First-principles data

Measurements on LiMnPO4 (Pnma) find a = 10.419, b = 6.088, c = 4.73 Å (150 K, four-circle X-ray diffraction, on the paper's own axes).
Q: What does HSEsol give for lithiophilite (LiMnPO4)?
A: The lattice constant a is 10.350 Å, the lattice constant b is 6.044 Å and the lattice constant c is 4.692 Å.

Experiment gives Ba3Dy2P4S16 (Pbcn) a volume of 24.72 Å³/atom (293 K, diffraction).
Task: estimate the PBE0 result for Ba3Dy2P4S16 in Pbcn, no. 60.
Answer: volume 25.5 Å³ per atom